compound	symmetry	system	method	volume [A^3/atom]	lab value
ordered ReGa₀.₅Al₀.₅Ge	P4/nmm	-	DFT (r2SCAN)	14.4	-
LaCuAu	P6₃/mmc	-	DFT (r2SCAN)	22.6	-
Na₄Rh₈Sn₃	Pm-3m	no spin	DFT (r2SCAN)	17.3	-
delafossite CuGaO₂	R-3m	-	DFT-PBE	11.4	volume = 11.32 Å³/atom (diffraction)
BiNiO3	R3c	-	r2SCAN+U	12.2	-
TaNb₄Si₃	I4/mcm	-	DFT-PBE	16.2	-
NdCu₂Si₂	I4/mmm	-	DFT (r2SCAN)	16.4	-
NaAuF₆	P4₂/mcm	no spin	DFT-PBE	15.0	-
Ca2BeF6	C2	-	r2SCAN+rVV10	12.1	-
Nb₆Fe₁₆Al₄Si₃	I4/mmm	-	DFT (r2SCAN)	13.3	-
PtC₂O₂I₂	Cmce	-	r2SCAN+D4	27.8	-
VBr₂	P-3m1	-	r2SCAN+rVV10	25.1	-
ZnBe2O3	Cmc21	-	r2SCANh	8.1	-
PbIr₂Se₄	C2/m	-	r2SCAN+rVV10	24.0	-
NaHSe	Ama2	-	DFT (r2SCAN)	25.2	-
ZrW₈Al	R-3m	no spin	DFT-PBE	16.5	-